DFT results

| Crystal | Space group | Theory | Calculated bandgap energy [eV] | experiment |
|---|---|---|---|---|
| PbSnF6 | #148 | DD-r²SCANH with spin-orbit coupling | 8.35 | - |
| magnesium silicon arsenide | #112 | GW (G0W0 from r²SCAN) | 1.30 | MgSiAs2 (I-42d): band gap = 1.83 eV |
| MnCr4VS8 | #6 | r2SCAN meta-GGA | 0.00 | - |
| silicon dioxide | #122 | HSE06 hybrid DFT | 7.71 | SiO2 (phase not stated): band gap = 9.0 eV (300 K) |
| LaZrSe2 | #166 | r2SCAN meta-GGA | 0.00 | - |
| TlLaSe2 | #194 | HSEsol | 1.78 | - |
| lithium molybdenum selenide | #147 | HSE06 hybrid DFT | 0.25 | - |
| boron trioxide | #167 | DFT (PBE) | 4.22 | B2O3 (phase not stated): band gap = 9.0 eV |
| Ba2LaBiO6 | #148 | r²SCANh | 3.66 | Ba2LaBiO6 (phase not stated): optical gap = 1.77 eV (powder, diffuse reflectance) |
| BiF5 | C2/c | r²SCAN+D4 | 2.43 | - |
| Li3Ni3CoO8 | #166 | r2SCAN meta-GGA | 0.00 | - |
| Lu2CI2 | #72 | HSE06 hybrid DFT | 2.07 | - |
| Ni3Si | Pm-3m | BEEF-vdW | 0.00 | band gap = 0 eV (metallic, no gap) |
| Na2CdSe2 | P21/m | DD-r²SCANH with spin-orbit coupling | 2.74 | - |
| Tl2HgO2 | #12 | HSE06 hybrid DFT | 1.75 | - |
| lithium bicarbonate | #9 | HSE06 hybrid DFT | 7.37 | - |